Simulation summary

DFT (LDA) run on monoclinic Ge2SeTe in P21/m, #11 finished: bulk elastic modulus = 39 GPa; vs experiment: Ge2SeTe (alloy, R3m): bulk modulus = 43 GPa (synchrotron powder XRD in a diamond anvil cell)
MACE-MPA-0 (machine-learned potential) run on Cd2Bi2S4IBr in Cm finished: bulk elastic modulus = 24 GPa
MACE-MPA-0 (machine-learned potential) run on RbKLa2Mg4O8 in I4/mmm finished: bulk elastic modulus = 61 GPa
PET-OMAD-S (machine-learned potential) run on Pb9Cd3Se4S2Te6 in C2/m finished: bulk elastic modulus = 47 GPa
DFT-PBEsol run on cubic Zn4Li4Sb3P in P-43m, #215 finished: bulk elastic modulus = 51 GPa
SevenNet-l3i5 (machine-learned potential) run on monoclinic Ge2SnSi3N8 in C2, #5 finished: bulk elastic modulus = 204 GPa
EAM (force field) run on WMo6 in C2/m finished: bulk elastic modulus = 283 GPa
MACE-MPA-0 (machine-learned potential) run on tetragonal ZnCu2GeSe4 in I-4, #82 finished: bulk elastic modulus = 58 GPa